Computed values

γ-germanium nitride in No. 227 | HSE06@PBE | calculated E_gap 3.1 eV
HfZr2SnO8 in Pmm2 | DFT-r2SCAN (remark: doubtful: it includes the strain energy of another functional's geometry) | formation energy -3.2 eV atom⁻¹
ordered W₀.₂₅Mo₀.₇₅S₂ in No. 187, -1.6% isotropic strain within the (0001) plane | rVV10 | lowest zone-center optical phonon frequency (negative if imaginary) 18.85 1/cm
TiTaNbCo9 in P4mm, +1% biaxial strain in the (001) plane | PW91 | volume 12 Å³ per atom
NbSnS₂Se₂, sheet, in the VSnS₂Se₂ lattice | DFT (LDA) | average DOS within approximately ±0.2 eV of the Fermi level 0.384 states/eV per atom
LiSnS₃ in No. 99 | DFT-PBEsol | formation energy -0.3 eV atom⁻¹
Na3Li2NiO4 in Pmn21 | PBE+U | maximum local spin moment 2.020 Bohr magnetons
TaHf₂NbGe₄ in No. 47 | DFT-r2SCAN | average DOS within approximately ±0.2 eV of the Fermi level 0.456 states/eV per atom
fluorite-type platinum dialuminide | DFT-PBEsol | C44 46.55 GPa
ordered Hf₀.₅Zr₀.₅N in No. 187, uniaxial strain ε = +0.8% along [11̄00] | DFT-PBEsol | average DOS within approximately ±0.2 eV of the Fermi level 0.256 states/eV per atom | strain energy Es 1.024 meV/atom | applied uniaxial stress (σ > 0 for tension) 3.710 GPa
AgSe₃ in No. 229 | DFT-PBE | volume 22 Å³ per atom
anatase (titanium dioxide), uniaxial strain ε = +1% along [110] | HSEsol | calculated Eg^dir 3.836 eV; vs expt.: unstrained TiO2 (anatase, I41/amd): smallest direct gap 3.5 eV
SrCaNb₂O₆ in No. 123 | DFT-PBEsol | formation energy -2.9 eV atom⁻¹
MnAuSb in No. 129 | DFT-PBE | average DOS within approximately ±0.4 eV of the Fermi level 0.536 states/eV per atom | maximum local spin moment 2.995 Bohr magnetons; vs expt.: MnAuSb (F-43m): ordered moment 4.2 μB (for Mn)
Sb₂Se₂Te, sheet | DFT-HSE06 (remark: doubtful) | E_vac − E_CBM 4.8 eV
WMo2 in P-3m1 | DFT-r2SCAN | average DOS within approximately ±0.2 eV of the Fermi level 0.502 states/eV per atom | mean carrier speed at the Fermi energy 8.013 10⁵ m/s
Ba₂PbSnO₆ in No. 123 | MACE-MPA-0 (machine-learned potential) | formation energy -2.1 eV atom⁻¹
YSc₂AlN₄ in No. 8 | DFT-PBEsol | volume 11 Å³ per atom
Cs₂PdC₂ in No. 164 | DFT-PBEsol | crystal density 4.673 g/cc | mean nearest-neighbour distance 2.211 Å | unit-cell edge length a 5.563 Å | c lattice constant 5.253 Å | avg. NN distance at the Cs site (12 neighbors) 3.621 Å; vs expt.: a = 5.624 Å (X-ray powder diffraction)
HgPtAs₂ in No. 160 | PET-MAD-S 1.6 (machine-learned potential) | C11 88.62 GPa | C12 96.39 GPa | C13 66.40 GPa | C33 78.26 GPa | C44 -20.87 GPa
MnSnBi in Fmmm, -2.25% biaxial strain in the (010) plane, other dimensions held | WC | magnetic moment 1.0 Bohr magnetons per atom
ordered GaP₀.₅As₀.₅ in No. 31, -1% isotropic strain within the (001) plane | PBE+D3(BJ) | strain energy Es 1.748 meV/atom | mean in-plane stress (negative in compression) -1.266 GPa
MoTe2, sheet, +2.4% biaxial strain in its plane | DFT-PBE | calculated Eg^dir 0.907 eV
TeSnO₄ in No. 65 | PBE+D3 | electron effective mass m* 0.42 mₑ
MnPtNi6 in P4/mmm | SevenNet-l3i5 (machine-learned potential) | C44 101.9 GPa
ordered MnSe₀.₅Te₀.₅ in No. 187 | TPSS | maximum local spin moment 4.095 Bohr magnetons
I-gold(I) bromide in No. 141, -1% isotropic strain within the (110) plane | PET-OMat-S+D3(BJ) (machine-learned potential) | volume 28 Å³ per atom; vs expt.: unstrained AuBr (I41/amd): volume 27.85 Å³/atom (diffraction)
PbCdS₂ in No. 123 | DFT-PBEsol | formation energy -0.5 eV atom⁻¹
HfZrGe₂O₈ in No. 21, in the HfZrMo₂O₈ lattice | AM05 | calculated Eg^dir 2.386 eV
Ga2AlN3 in P3m1, +2.4% uniaxial strain along [11-20] | DFT-PBEsol | calculated E_gap 2.5 eV; vs expt.: Ga2AlN3 (alloy, P63mc): band gap 4.09 eV (film, photoluminescence peak)
hafnia in No. 137, -0.8% isotropic strain within the (001) plane | DFT-PBEsol (remark: without LO-TO splitting) | ω_max(Γ) 691 1/cm; vs expt.: unstrained HfO2 (monoclinic, P21/c): highest zone-centre phonon 774 cm⁻¹ (highest Raman-active mode, Raman spectroscopy)
Ba₄Ti₃O₁₀ in No. 64, uniaxial strain ε = -2.25% along [010] | SevenNet-l3i5 (machine-learned potential) | strain energy Es 3.991 meV/atom | applied uniaxial stress (σ > 0 for tension) -4.048 GPa